DFT results

When KLuZnTe3 in Cmcm is calculated with r²SCAN+rVV10, the volume is 31.6 Å³ per atom. We ran r²SCAN+rVV10 on Sb₃AsS₆ in Pmn2₁ and found that its volume is 24.1 Å³ per atom. When Sr₂TmTaO₆ in Imm2 is calculated with DFT (r2SCAN), the volume is 14.2 Å³ per atom. In experiments on Sr2TmTaO6 (P21/c), the volume is 13.90 Å³/atom (diffraction). We ran DFT (r2SCAN) on Ba(N3)2 in P21/m and found that its volume is 16.2 Å³ per atom. We ran r²SCANh on HgPt₃O₆ in Cmmm and found that its volume is 11.8 Å³ per atom. We ran HSEsol on Li₂ThTe₃ in C2/m and found that its volume is 28.5 Å³ per atom. We ran r²SCAN+U on Na₁₇Fe₅O₁₆ in Cm and found that its volume is 14.2 Å³ per atom. We ran DFT (r2SCAN) on ThIn₃ in Pm3̄m and found that its volume is 26.4 Å³ per atom. Experiment gives it a volume of 30.51 Å³/atom (diffraction). We ran DFT (r2SCAN) on SrNiSn₂ in Cmcm and found that its volume is 24.4 Å³ per atom. When Sr₂Pb₂CuFeO₆ in Pnc2 is calculated with r²SCAN+U, the volume is 15.6 Å³ per atom. In experiments on Sr2Pb2CuFeO6 (Pnc2), the volume is 15.34 Å³/atom (diffraction). We ran r²SCAN+rVV10 on Cs₂PbO₂ in P1̄ and found that its volume is 27.6 Å³ per atom. When TeOF₂ in P2₁ is calculated with r²SCAN+rVV10, the volume is 14.6 Å³ per atom. Measurements on it find a volume of 15.07 Å³/atom (diffraction). When Fe₂CoB₂ in Cmmm is calculated with DFT (r2SCAN), the volume is 8.9 Å³ per atom. We ran DFT (r2SCAN) on double perovskite Sr₂ScTaO₆ in P2₁/c and found that its volume is 13.1 Å³ per atom. When Li₂HgSiTe₄ in I4̄2m is calculated with DFT (r2SCAN), the volume is 30.6 Å³ per atom. We ran r²SCAN+rVV10 on Zr₇N₈ in C2/m and found that its volume is 12.6 Å³ per atom. When NaCuNiSnO₄ in P2/m is calculated with DFT (r2SCAN), the volume is 11.6 Å³ per atom. When Zr₂PtSi₂ in Immm is calculated with r²SCAN+rVV10, the volume is 16.8 Å³ per atom. When Ag₂HgSnTeSe₃ in Cm is calculated with hybrid DFT (HSE06), the volume is 29.7 Å³ per atom. When Y₇Rh₃ in P6₃mc is calculated with DFT (r2SCAN), the volume is 26.0 Å³ per atom. We ran DFT (r2SCAN) on CoSb₂O₆ (cobalt antimonate) in P3̄1m and found that its volume is 11.6 Å³ per atom. In the lab, CoSb2O6 (P42/mnm) shows a volume of 11.14 Å³/atom (diffraction). When monoclinic scandium oxyfluoride in P2₁/c is calculated with DFT (r2SCAN), the volume is 11.4 Å³ per atom. As measured, it has a volume of 11.46 Å³/atom (diffraction). When Zn₂GeSe₄ in I4̄ is calculated with r²SCAN+rVV10, the volume is 23.4 Å³ per atom. We ran r²SCAN+rVV10 on AuSbAs in P2₁3 and found that its volume is 22.5 Å³ per atom.